Benchmark for YSeH (P-6m2)

### Lattice constant c
| source | value | notes |
|---|---|---|
| measured | 3.888 Å | - |
| HSE06 hybrid DFT | 3.895 Å | calculated |
| DFT (PBE) | 3.917 Å | calculated |
| r2SCAN meta-GGA | 3.918 Å | calculated |
| DFT (PBEsol) | 3.846 Å | calculated |

### Lattice constant a
| source | value | notes |
|---|---|---|
| measured | 3.833 Å | - |
| HSE06 hybrid DFT | 3.825 Å | calculated |
| DFT (PBE) | 3.844 Å | calculated |
| r2SCAN meta-GGA | 3.839 Å | calculated |
| DFT (PBEsol) | 3.789 Å | calculated |